Simulation summary

* La3TeO7 (space group Cmcm): DFT-r2SCAN (remark: has imaginary modes; without LO-TO splitting) highest phonon wavenumber at q = 0 (without LO–TO splitting) 599 cm⁻¹
* NaCl-type caesium fluoride: DFT-r2SCAN (remark: without LO-TO splitting) highest phonon wavenumber at q = 0 (without LO–TO splitting) 124 cm⁻¹; vs measured: CsF (Fm-3m): highest zone-centre phonon 127 cm⁻¹ (film, far-infrared transmission)
* CoGeO3 (space group C2/c): r2SCAN+U (remark: without LO-TO splitting) highest phonon wavenumber at q = 0 (without LO–TO splitting) 818 cm⁻¹
* thulium manganite (TmMnO3) (space group Pnma): r2SCAN+U (remark: without LO-TO splitting) highest phonon wavenumber at q = 0 (without LO–TO splitting) 626 cm⁻¹; vs measured: highest zone-centre phonon 619 cm⁻¹ (polycrystal, 295 K, Raman scattering)
* AuIn3O6 (space group P-1): DFT-r2SCAN (remark: without LO-TO splitting) highest phonon wavenumber at q = 0 (without LO–TO splitting) 648 cm⁻¹
* LaPdSb2 (space group P4/nmm): r2SCAN+rVV10 (remark: without LO-TO splitting) highest phonon wavenumber at q = 0 (without LO–TO splitting) 172 cm⁻¹
* AgAsS2O8 (space group R-3): DFT-r2SCAN (remark: has imaginary modes; without LO-TO splitting) highest phonon wavenumber at q = 0 (without LO–TO splitting) 1250 cm⁻¹
* tantalum trisulphide (TaS3) (space group P2_1/m): r2SCAN+rVV10 (remark: without LO-TO splitting) highest phonon wavenumber at q = 0 (without LO–TO splitting) 397 cm⁻¹
* NH4FeBr3 (space group P1): r2SCAN+U+rVV10 (remark: without LO-TO splitting) highest phonon wavenumber at q = 0 (without LO–TO splitting) 3443 cm⁻¹
* sternbergite (AgFe2S3): DFT-r2SCAN (remark: without LO-TO splitting) highest phonon wavenumber at q = 0 (without LO–TO splitting) 376 cm⁻¹
* K3AlO3 (space group C2/m): DFT-r2SCAN (remark: without LO-TO splitting) highest phonon wavenumber at q = 0 (without LO–TO splitting) 760 cm⁻¹
* TiGeO3 (space group I4/m): r2SCAN+U+rVV10 (remark: has imaginary modes; without LO-TO splitting) highest phonon wavenumber at q = 0 (without LO–TO splitting) 838 cm⁻¹
* rubidium hexafluorogermanate (Rb2GeF6) (space group P-3m1): DFT-r2SCAN (remark: without LO-TO splitting) highest phonon wavenumber at q = 0 (without LO–TO splitting) 604 cm⁻¹
* rubidium perbromate (RbBrO4) (space group Pnma): DFT-r2SCAN (remark: without LO-TO splitting) highest phonon wavenumber at q = 0 (without LO–TO splitting) 926 cm⁻¹
* sodium vanadium oxyphosphate (NaVO(PO4)) (space group P2_1/c): r2SCAN+U (remark: without LO-TO splitting) highest phonon wavenumber at q = 0 (without LO–TO splitting) 1132 cm⁻¹
* DyCuOSe (space group P4/nmm): DFT-r2SCAN (remark: without LO-TO splitting) highest phonon wavenumber at q = 0 (without LO–TO splitting) 539 cm⁻¹
* silver potassium carbonate (KAgCO3) (space group Pcca): DFT-r2SCAN (remark: without LO-TO splitting) highest phonon wavenumber at q = 0 (without LO–TO splitting) 1554 cm⁻¹
* Yb2O2(CN2) (space group P-3m1): DFT-r2SCAN (remark: without LO-TO splitting) highest phonon wavenumber at q = 0 (without LO–TO splitting) 2126 cm⁻¹
* trihafnium tetranitride (Hf3N4) (space group C2/m): DFT-r2SCAN (remark: without LO-TO splitting) highest phonon wavenumber at q = 0 (without LO–TO splitting) 769 cm⁻¹
* BaNiNpS3 (space group Cmcm): DFT-r2SCAN (remark: without LO-TO splitting) highest phonon wavenumber at q = 0 (without LO–TO splitting) 322 cm⁻¹
* Sr3Fe2TeO9 (space group P-3c1): r2SCAN+U (remark: has imaginary modes; without LO-TO splitting) highest phonon wavenumber at q = 0 (without LO–TO splitting) 765 cm⁻¹
* barium monofluoride (BaF) (space group Fddd): DFT-r2SCAN (remark: without LO-TO splitting) highest phonon wavenumber at q = 0 (without LO–TO splitting) 252 cm⁻¹
* YNiGa4 (space group Cmcm): DFT-r2SCAN (remark: without LO-TO splitting) highest phonon wavenumber at q = 0 (without LO–TO splitting) 280 cm⁻¹
* orthorhombic perovskite cupric selenite: DFT-r2SCAN (remark: without LO-TO splitting) highest phonon wavenumber at q = 0 (without LO–TO splitting) 813 cm⁻¹
* Ba3Al2Si2 (space group Immm): DFT-r2SCAN (remark: without LO-TO splitting) highest phonon wavenumber at q = 0 (without LO–TO splitting) 368 cm⁻¹
* Mg3CdO4 (space group Pmmm): DFT-r2SCAN (remark: without LO-TO splitting) highest phonon wavenumber at q = 0 (without LO–TO splitting) 590 cm⁻¹
* Zn2Fe(PO4)2 (space group P-1): r2SCAN+U (remark: without LO-TO splitting) highest phonon wavenumber at q = 0 (without LO–TO splitting) 1211 cm⁻¹
* barium disulfide (BaS2) (space group I4/mcm): r2SCAN+rVV10 (remark: without LO-TO splitting) highest phonon wavenumber at q = 0 (without LO–TO splitting) 484 cm⁻¹; vs measured: BaS2 (C2/c): highest zone-centre phonon 474 cm⁻¹ (nanostructure, Raman)
* SmRuSi (space group P4/nmm): DFT-r2SCAN (remark: without LO-TO splitting) highest phonon wavenumber at q = 0 (without LO–TO splitting) 348 cm⁻¹
* β-dimagnesium silicate: DFT-r2SCAN (remark: without LO-TO splitting) highest phonon wavenumber at q = 0 (without LO–TO splitting) 945 cm⁻¹; vs measured: Mg2SiO4 (spinel, Fd-3m): highest zone-centre phonon 837 cm⁻¹ (powder, micro-Raman)
* palladous nitrate (Pd(NO3)2) (space group P2_1/c): r2SCAN+rVV10 (remark: without LO-TO splitting) highest phonon wavenumber at q = 0 (without LO–TO splitting) 1550 cm⁻¹
* MgFeSi2O6 (space group C2/c): r2SCAN+U (remark: without LO-TO splitting) highest phonon wavenumber at q = 0 (without LO–TO splitting) 1058 cm⁻¹